## Li2CrCoP2 (P-4m2)
PBE results
calculated density: 3.728 g/cm^3
average distance from each atom to its closest neighbor: 2.387 Å
unit-cell edge length a: 3.717 Å
unit-cell edge length c: 6.021 Å
average distance from the Cr site to its 4 nearest neighbors: 2.280 Å

## MgCNi3 (Pm-3m)
LDA results
Hill-averaged Poisson ratio: 0.354
aggregate compressional wave velocity VP: 6.705 km s⁻¹
vt (polycrystal): 3.183 km s⁻¹
Debye temperature from elastic constants: 487.9 K
measured: Debye temperature = 280 K (polycrystal, calorimetric, relaxation calorimetry)

## YScAl2O6 (P2_1/c)
PBEsol results
calculated energy band gap: 3.23 eV

## tin dioxide (P3_221)
RPBE+D3 results
remark: doubtful
hole effective mass mh* harmonically averaged over directions: 3.954 m0

## YBiSbO4Br (I4/mmm)
PBEsol results
calculated energy band gap: 0.86 eV

## zirconium nitride (P6_3/mmc), started as P-3m1
LAK results
ΔEf: -1.79 eV atom⁻¹
measured: ZrN (fcc metal lattice, Fm-3m): formation enthalpy = -1.893 eV/atom (298 K)

## SrSn3O4, two-dimensional crystal
PBEsol results
remark: doubtful
CBM depth below vacuum: 3.62 eV

## GeSi5N8 (R-3m), at 3 GPa
AM05 results
calculated smallest valence-to-conduction band gap at the same k-point: 2.411 eV